Computed values

Formula & Space group & Case & Theory & Remark & Result & experiment \\
\hline
MnIn & P4/mmm & - & HISS & - & mean density of states in a window of roughly ±0.4 eV centred on E_F 0.283 states/eV per atom; spin polarization near the Fermi level 4.85 %; largest local magnetic moment (spin contribution) 4.587 Bohr magnetons & - \\
Al₃PAsSb & C222₁ & - & MACE-MPA-0 (machine-learned potential) & without LO-TO splitting & highest-frequency Γ mode without LO–TO splitting 391 cm^-1 & - \\
SrCu₂Al₃ & P6/mmm & - & DFT (PBEsol) & doubtful & mean density of states in a window of roughly ±0.4 eV centred on E_F 0.335 states/eV per atom & - \\
TaCoAl5 & P4/mmm & neutral Ta vacancy, 28-atom cell, from the pure elements & DFT (PBEsol) & - & energy of formation 0.13 eV & - \\
Ta3WMo2 & P4/mmm & - & DFT (PBEsol) & - & mean atomic volume 16.4 A^3/atom & - \\
B₃As₂Sb & I4̄m2 & sulfur dopant on an arsenic site (SAs), 1 out of 10 & hybrid DFT (HSE06) & doubtful: it includes the strain energy of another functional's geometry & substitution energy 2.09 eV & - \\
Ag₄Hg₂Sn₂S₅ClSe₂ & Cm & well-separated dopants & DFT (r2SCAN) & doubtful & pairwise interaction energy ΔE_int (positive = repulsive) -0.741 eV & - \\
Mn₅FeGe₃ & P6₃/mcm & - & hybrid DFT (HSE06) & - & mean density of states in a window of roughly ±0.4 eV centred on E_F 0.300 states/eV per atom; spin polarization near the Fermi level -45.56 %; largest local magnetic moment (spin contribution) 3.582 Bohr magnetons & - \\
SrGeO3 & Pm-3m & Zr substituting for Sr, 1 in 8 & HSE12s & - & computed widest gap in the density of states around E_F 2.642 eV; computed occupied-unoccupied gap 0.000 eV & undoped SrGeO3 (cubic perovskite, Pm-3m): band gap 2.8 eV \\
TiSiO4 & F-43m & neutral H interstitial, 24-atom cell, from the pure elements & DFT (PBEsol) & - & energy of formation 2.27 eV & - \\
TiPd₁₂Sn₃ & P4/mmm & gallium dopant on a tin site (GaSn) (site 2 of 2), 1 out of 6 & DFT (r2SCAN) & - & substitution energy 0.02 eV & - \\
MgWPt₂ & P4/mmm & silver dopant on a magnesium site (AgMg), 1 out of 8 & hybrid DFT (HSE06) & - & mean density of states in a window of roughly ±0.4 eV centred on E_F 0.380 states/eV per atom & - \\
Sc₂TiMnSi₂ & P4̄m2 & - & PET-OMat-S (machine-learned potential) & - & lowest optical phonon frequency at Γ (imaginary shown as negative) 159.5 cm^-1 & - \\
CsSnSb(112̄0) & P6₃mc & 6.7 Å thin film & DFT (PBEsol) & - & ionization energy 3.02 eV & - \\
CdSn₃Se₄(110) & P4/mmm & 14.7 Å thin film & BLYP & - & mean density of states in a window of roughly ±0.2 eV centred on E_F 0.052 states/eV per atom & - \\
CaY₄Rh₅(110) & P4/mmm & 9.6 Å thin film & hybrid DFT (HSE06) & - & computed VBM–CBM gap 0.00 eV & - \\
ordered Mg₀.₅Hg₀.₅S(112̄0) & R3̄m & 7.9 Å thin film & r²SCAN+D3(BJ) & doubtful: it includes the strain energy of another functional's geometry & surface energy 0.47 J/m² & - \\
Ca2Pt4Al3Si & P-4m2 & neutral Ca vacancy, 30-atom cell, from the pure elements & hybrid DFT (HSE06) & doubtful: it includes the strain energy of another functional's geometry & energy of formation 3.29 eV & - \\
CaPbSn₂TeS₃ & C2/m & - & DFT (r2SCAN) & - & average distance between Te and its 6 nearest neighbours 3.014 Å; average distance between S and its 6 nearest neighbours 3.014 Å & - \\
Ca₂CrNbO₆ & P2₁/c & - & DFT (PBEsol) & not the ground state & G_H 98.37 GPa; VRH-averaged elastic modulus E 250.0 GPa; largest local magnetic moment (spin contribution) 2.376 Bohr magnetons; polycrystalline Poisson's ratio ν (Hill average) 0.271; aggregate compressional wave velocity V_P 8.130 km/s; polycrystalline shear wave velocity 4.559 km/s & - \\
ordered In₀.₅Ga₀.₅P₀.₅Sb₀.₅ & P3m1 & sulfur dopant on a phosphorus site (SP), 1 out of 9 & DFT (r2SCAN) & - & computed occupied-unoccupied gap 0.000 eV & - \\
In4AlP2Sb3 & Imm2 & - & r²SCAN+D3(BJ) & - & computed VBM–CBM gap 0.39 eV & - \\
Nb₂WCN₂ & P6̄m2 & - & DFT (r2SCAN) & - & mean atomic volume 10.8 A^3/atom & - \\
TiPt3Si6 & P3m1 & neutral Pt vacancy (site 1 of 3), 30-atom cell & DFT (PBEsol) & - & mean density of states in a window of roughly ±0.4 eV centred on E_F 0.394 states/eV per atom & - \\